According to PBE+D3, CdZn5S5Se in P3m1 has a volume of 20.8 Å³ per atom.

According to MACE-MPA-0 (machine-learned potential), In$_{3}$Cu$_{2}$Pd in R3m, rhombohedral (at p = 4 GPa) has a volume of 19.1 Å³ per atom.

According to LDA, WSTe in P-6m2, hexagonal has a volume of 20.4 Å³ per atom.

According to r2SCAN, InLiCs$_{2}$Cl$_{6}$ in R-3m, rhombohedral (+1.6% biaxial strain parallel to (0001)) has a volume of 28.9 Å³ per atom. Experiment gives unstrained InLiCs2Cl6 (R-3m) a volume of 28.02 Å³/atom (diffraction).

According to PBE, ordered GaSb$_{0.5}$As$_{1.5}$ in Imm2, orthorhombic has a volume of 26.0 Å³ per atom.

At the MACE-MPA-0 (machine-learned potential) level, Zr$_{2}$PbSrO$_{6}$ in Pmm2, orthorhombic (at p = 5 GPa) shows a volume of 14.5 Å³ per atom.

At the EAM (force field) level, Pt$_{5}$W$_{2}$Ta$_{3}$ in P4/mmm, tetragonal (-0.75% biaxial strain parallel to (001)) (remark: doubtful: it relaxed to a cell whose proportions differ from the given one's by over 8%) shows a volume of 16.5 Å³ per atom.

At the PET-MAD-S 1.6 (machine-learned potential) level, In7Te10 in R32 (+1.2% biaxial strain in the (11-20) plane) shows a volume of 38.1 Å³ per atom. In experiments on unstrained In7Te10 (R32), the volume is 35.52 Å³/atom (diffraction).

According to PBE, In2PAs in P-4m2 has a volume of 28.0 Å³ per atom.

At the r2SCAN+D3(BJ) level, β-K2SO4-type Ba$_{2}$SiO$_{4}$ (at p = 1.5 GPa) shows a volume of 15.5 Å³ per atom. Experimentally, Ba2SiO4 (Pnma) at ambient pressure has a volume of 15.84 Å³/atom (diffraction).

According to PBEsol, AgAlTe2 in P-3m1 (+1.5% biaxial strain in the (0001) plane) has a volume of 24.8 Å³ per atom. In experiments on unstrained AgAlTe2 (I-42d), the volume is 29.31 Å³/atom (diffraction).

At the MACE-MPA-0 (machine-learned potential) level, BTaC$_{2}$ in R3m, rhombohedral (remark: doubtful: it relaxed to a cell whose proportions differ from the given one's by over 8%) shows a volume of 9.8 Å³ per atom.

According to MACE-MPA-0 (machine-learned potential), MnCrO$_{4}$ in Cmmm, orthorhombic (at p = 5 GPa) has a volume of 9.6 Å³ per atom. When MnCrO4 (Cmcm) at ambient pressure is measured, the volume is 12.84 Å³/atom (298 K, diffraction).

At the PBE level, AlN shows a volume of 10.6 Å³ per atom. Experimentally, AlN (P63mc) has a volume of 10.43 Å³/atom (diffraction).

At the LDA level, NiSi2 in Fm-3m (+3% biaxial strain in the (001) plane) shows a volume of 12.9 Å³ per atom. In experiments on unstrained NiSi2 (Fm-3m), the volume is 13.17 Å³/atom (diffraction).

According to r2SCAN, antifluorite Na2Se in Fm-3m has a volume of 25.9 Å³ per atom. Experiment gives it a volume of 26.31 Å³/atom (diffraction).

At the optB88-vdW level, IrRu$_{2}$ in C2/c, monoclinic shows a volume of 14.1 Å³ per atom.

At the MACE-MPA-0 (machine-learned potential) level, ordered InSe$_{0.5}$S$_{0.5}$ in Pmn2$_{1}$, orthorhombic shows a volume of 27.0 Å³ per atom.

According to GFN1-xTB (tight binding), SiC in C2, monoclinic has a volume of 11.4 Å³ per atom. When SiC (51-layer polytype, R3m) is measured, the volume is 10.34 Å³/atom (diffraction).

At the AM05 level, ZrTiO4 in I-4m2 (+3% biaxial strain in the (001) plane) shows a volume of 13.1 Å³ per atom.

According to PBE, Ru6Rh7Co in P3m1 (+2% biaxial strain in the (0001) plane) has a volume of 14.1 Å³ per atom.

According to PBEsol, Ta$_{3}$Hf$_{2}$C$_{5}$ in R-3m, rhombohedral (uniaxially strained by -0.5% along [1-100]) has a volume of 11.4 Å³ per atom.

According to PBEsol, CrCuS$_{2}$ in R3m, rhombohedral (+1% biaxial strain parallel to (0001)) has a volume of 15.9 Å³ per atom. Experimentally, unstrained CrCuS2 (R3m) has a volume of 16.20 Å³/atom (4 K, diffraction).

At the PBEsol level, AlPd in Pnma, orthorhombic (remark: doubtful: it relaxed to a cell whose proportions differ from the given one's by over 8%) shows a volume of 14.6 Å³ per atom.

At the PBE level, stannite ZnAg$_{2}$SiS$_{4}$ shows a volume of 21.3 Å³ per atom.

At the PBEsol level, Co$_{3}$Ti$_{3}$Ge$_{2}$Si in P-6, hexagonal shows a volume of 13.0 Å³ per atom.

At the LDA level, Al$_{4}$CuNiIr$_{2}$ in Cmmm, orthorhombic (uniaxially strained by +1.2% along [010]) shows a volume of 12.6 Å³ per atom.

At the EAM (force field) level, Pt2Ni3Cu5 in C2/m (+3% uniaxial strain along [100]) shows a volume of 11.7 Å³ per atom.

At the PET-OMat-S (machine-learned potential) level, AlGa$_{5}$As$_{6}$ in C222, orthorhombic shows a volume of 23.8 Å³ per atom.

At the r2SCAN level, MoTaV$_{2}$Si$_{4}$ in Pmm2, orthorhombic shows a volume of 14.1 Å³ per atom.

At the PET-OMat-S (machine-learned potential) level, MoHfCN in P3m1, trigonal shows a volume of 11.2 Å³ per atom.

According to PBEsol, PbCs$_{2}$GeCl$_{6}$ in Fm-3m, cubic has a volume of 31.7 Å³ per atom.